rigid-ion Morse (force field) predicts that rutile-type ZrO2 (P42/mnm) has a lowest zone-centre optic mode frequency (negative when imaginary) of 145.7 1/cm. PBEsol predicts that GeBiSbS4 (I-4m2) (at 6 GPa) has a ΔV/V of -7.624 %. PBE predicts that tetragonal AlBN2 (P-4m2, tetragonal) (+2.4% shear deformation between [100] and [001]) has a calculated lowest direct band-gap energy E_dir of 3.052 eV. PBE predicts that Zn2Hg2S3Se (R3m) has an enthalpy of formation of -0.44 eV per atom. MACE-MPA-0 (machine-learned potential) predicts that rhombohedral V3FeSi4 (vanadium iron silicide) (R3, rhombohedral) has a Voigt–Reuss–Hill shear modulus of 53.11 GPa, a Hill Young's modulus E_H of 143.2 GPa, a C11 of 259.2 GPa, a C12 of 125.0 GPa, a C13 of 123.2 GPa and a C33 of 181.4 GPa. SevenNet-0 (machine-learned potential) gives WMoO6 (Pmm2) a volume of 14.5 Å3/atom. AM05 predicts that ferrite (elemental iron) has a magnetic moment of 2.16 μB/atom. When Fe (Im-3m) is measured, the saturation moment per atom is 2.2 μB (bulk). PBE gives monoclinic Fe3CoB4 (iron cobalt boride) (Pm, monoclinic) (-1% [001] uniaxial strain) a volume of 7.9 Å3/atom. MACE-MPA-0 (machine-learned potential) gives rhombohedral LiBiO2 (lithium bismuth oxide) (R-3m, rhombohedral) a C11 of 142.7 GPa, a C12 of 79.06 GPa, a C13 of 27.62 GPa, a C33 of 91.73 GPa and a C44 of 16.26 GPa. PET-MAD-S 1.6+D3(BJ) (machine-learned potential) predicts that Sb2Te3 (R-3m) (+3% biaxial strain in the (0001) plane) has a volume of 33.5 Å3/atom. Experiment gives unstrained Sb2Te3 (R-3m) a volume of 31.97 Å³/atom (302 K, diffraction). PBE+D3(BJ) gives trigonal Ti2Pt3Se10 (titanium platinum selenide) (P-3m1, trigonal) ((11-20) in-plane biaxial strain of -0.5%) an ε_zz (z normal to the (11-20) plane) of 0.262 %. r2SCAN predicts that Nb3V2CN4 (Amm2) (+3% biaxial strain in the (010) plane) has a distance from Nb to its farthest first-shell neighbor of 2.278 angstrom and an ε_zz (z normal to the (010) plane) of -1.586 %. PBEsol gives α-Ga2O3 (R-3c) (-1.2% uniaxial strain along [11-20]) (remark: doubtful) a harmonic mean of the directional hole effective masses of 1.318 m₀. PBE gives cubic ordered Ta0.5Nb0.5 (Pm-3m, cubic) a C44 of 47.51 GPa, a Hill-averaged Poisson ratio of 0.374, an isotropic aggregate V_P of 4.471 km/s, a shear sound speed (polycrystalline) of 2.009 km/s and a Debye temperature Θ_D from the average sound velocity of 256.5 K. Experiment gives Ta0.5Nb0.5 (alloy, Im-3m) a Debye temperature of 261 K. r2SCAN predicts that hexagonal tripotassium bismuthide (P63/mmc, hexagonal) has a volume of 43.2 Å3/atom. In the lab, it shows a volume of 45.17 Å³/atom (diffraction). PBE predicts that trigonal AuCuSnBi intermetallic (P3m1, trigonal) ((11-20) in-plane biaxial strain of -2%) has a lowest zone-centre optic mode frequency (negative when imaginary) of 63.86 1/cm. PBEsol predicts that monoclinic ordered CoNiGe0.5Si1.5 (Pm, monoclinic) ((001) in-plane biaxial strain of +1.6%) has an electronic density of states near the Fermi level (within about 0.2 eV) of 0.390 states/eV per atom. revTPSS gives hexagonal Ca5Bi3 intermetallic (P63/mcm, hexagonal) (using the Ba5Bi3 cell parameters) (remark: doubtful) an electronic density of states near the Fermi level (within about 0.4 eV) of 0.497 states/eV per atom. GW (G0W0 from PBE) predicts that trigonal ordered Ga0.5Al0.5N (P3m1, trigonal) ((0001) in-plane biaxial strain of +0.75%) has a calculated E_g of 3.80 eV. PW91 gives filled skutterudite LaFe4P12 (-2.4% strain along the [111] axis, no transverse cell relaxation) an electronic density of states near the Fermi level (within about 0.4 eV) of 0.299 states/eV per atom. r2SCAN gives NaMoO3 (Pm-3m) (remark: doubtful) an electronic density of states near the Fermi level (within about 0.2 eV) of 0.208 states/eV per atom. LDA (VWN) predicts that PbZrO3 (Pm-3m) (at 5 GPa) has a CBM effective mass of 0.26 m₀. PBEsol predicts that Sc2GaN3 (P-6m2) (P3m1 order with 33% unlike pairs) has a volume of 12.4 Å3/atom. HSE06@PBE gives orthorhombic ordered W0.25Mo0.75S2 (Pmm2, orthorhombic) ((010) in-plane biaxial strain of +1%) a calculated lowest direct band-gap energy E_dir of 1.979 eV.